DFT results

According to LDA, the (110) surface of TiCo2Al (P4/mmm) (4.1 Å film) has an E$_{vac}$ − E$_{F}$ of 4.73 eV.

According to PBEsol, TiVSi$_{4}$ (010) (Amm2) (6.9 Å film) has an E$_{vac}$ − E$_{F}$ of 4.55 eV.

At the PBEsol level, CoCu (11$\bar{2}$0) (P$\bar{6}$m2) (12.3 Å film) shows an E$_{vac}$ − E$_{F}$ of 4.55 eV.

At the PBE level, SrHfZn$_{2}$ (110) (P4/mmm) (7.4 Å film) shows an E$_{vac}$ − E$_{F}$ of 3.16 eV.

At the PBEsol level, TiWGe$_{2}$Si$_{2}$ (110) (F222) (6.2 Å film) shows an E$_{vac}$ − E$_{F}$ of 4.44 eV.

At the HSEsol level, a bismuth substitutional on hafnium in a sheet of HfSSe (14.3% Bi) (remark: doubtful: the k-mesh, or the interpolation on it, may be too coarse) shows an E$_{vac}$ − E$_{F}$ of 6.64 eV.

At the PBE level, the (111) surface of Sn (Fm-3m) (5.6 Å film) shows an E$_{vac}$ − E$_{F}$ of 3.97 eV. Measurements on Sn (I41/amd) find a work function of 4.35 eV.

According to LDA, Sc$_{2}$InAl$_{2}$N$_{5}$ (100) (C2/m) (4.4 Å film) has an E$_{vac}$ − E$_{F}$ of 3.29 eV.

According to PBEsol, WMo$_{3}$ (010) (Cmmm) (11.1 Å film) has an E$_{vac}$ − E$_{F}$ of 4.62 eV.

According to AM05, KFe$_{2}$As$_{2}$ (101) (I4/mmm) (7.1 Å film) has an E$_{vac}$ − E$_{F}$ of 3.63 eV.

At the PBEsol level, Co$_{2}$HfSi$_{2}$ (100) (I4/mmm) (5.5 Å film) shows an E$_{vac}$ − E$_{F}$ of 4.62 eV.

At the r2SCAN level, the (010) surface of Ti3CN2 (Cmmm) (19.1 Å film) shows an E$_{vac}$ − E$_{F}$ of 3.32 eV.

According to LDA, η-AuSn$_{4}$ (001) (Ccce) (13.3 Å film) has an E$_{vac}$ − E$_{F}$ of 4.49 eV.

According to PBE, the (0001) surface of Sc3Cd (P63/mmc) (13.0 Å film) has an E$_{vac}$ − E$_{F}$ of 3.67 eV.

According to PBE+SOC, a sheet of WReSe4 (Cm) (2 layers) has an E$_{vac}$ − E$_{F}$ of 4.15 eV.

According to PBEsol, Mg (0001) (R$\bar{3}$m) (13.0 Å film) has an E$_{vac}$ − E$_{F}$ of 3.77 eV. Measurements on Mg (hcp, P63/mmc) find a work function of 3.86 eV ((0001) face).

At the PBE level, a (110)-oriented film of K (about 11 Å thick) shows an E$_{vac}$ − E$_{F}$ of 2.42 eV.

At the vdW-DF-cx level, NiCu$_{2}$ (010) (Immm) (7.0 Å film) shows an E$_{vac}$ − E$_{F}$ of 4.58 eV.

At the LDA level, the (101) surface of CuO (P42/mmc) (10.1 Å film) shows an E$_{vac}$ − E$_{F}$ of 5.80 eV. Measurements on CuO (tenorite, C2/c) find a work function of 5.3 eV.

According to PBE, LaZn$_{2}$InAs (100) (P4/nmm) (9.4 Å film) has an E$_{vac}$ − E$_{F}$ of 3.98 eV.

At the PBE level, the (010) surface of TiMo4 (Fmmm) (9.0 Å film) shows an E$_{vac}$ − E$_{F}$ of 4.57 eV.

At the PBE level, a (001)-oriented film of W (about 14 Å thick, with Ti for the outermost W) shows an E$_{vac}$ − E$_{F}$ of 3.49 eV.

At the rev-vdW-DF2 level, a two-dimensional (2D) nanosheet of 1T-TaS$_{2}$ (P$\bar{3}$m1) (1 layer) shows an E$_{vac}$ − E$_{F}$ of 5.26 eV. Experiment gives TaS2 (P-3m1) a work function of 5.2 eV.

At the PBEsol level, Ti$_{3}$AgS$_{3}$ (0001) (P6$_{3}$/mmc) (4.5 Å film) shows an E$_{vac}$ − E$_{F}$ of 3.75 eV.

At the PBEsol level, WRu$_{3}$ (0001) (P6$_{3}$/mmc) (8.6 Å film) shows an E$_{vac}$ − E$_{F}$ of 4.84 eV.

At the PBE level, a two-dimensional (2D) nanosheet of Ta$_{2}$WS$_{6}$ shows an E$_{vac}$ − E$_{F}$ of 5.87 eV.

According to PBE, orthorhombic Ti$_{3}$Sn (001) (9.5 Å film) has an E$_{vac}$ − E$_{F}$ of 4.25 eV.

At the PBE level, PtPb$_{4}$ (101) (P4/nbm) (8.9 Å film) shows an E$_{vac}$ − E$_{F}$ of 3.84 eV.

At the r2SCAN level, orthorhombic PtGe (100) (11.5 Å film) shows an E$_{vac}$ − E$_{F}$ of 4.93 eV.

According to revPBE+D3(BJ), trigonal Te (10$\bar{1}$1) (P3$_{1}$21) (8.4 Å film) has an E$_{vac}$ − E$_{F}$ of 5.17 eV. As measured, Te (P3121) has a work function of 4.65 eV (photoelectric).

At the PBE level, a (001)-oriented film of AlAs (about 8 Å thick, with Sb for the outermost Al) shows an E$_{vac}$ − E$_{F}$ of 4.44 eV.

According to PBE, TiTa$_{2}$ (0001) (P$\bar{3}$m1) (11.3 Å film) has an E$_{vac}$ − E$_{F}$ of 3.77 eV.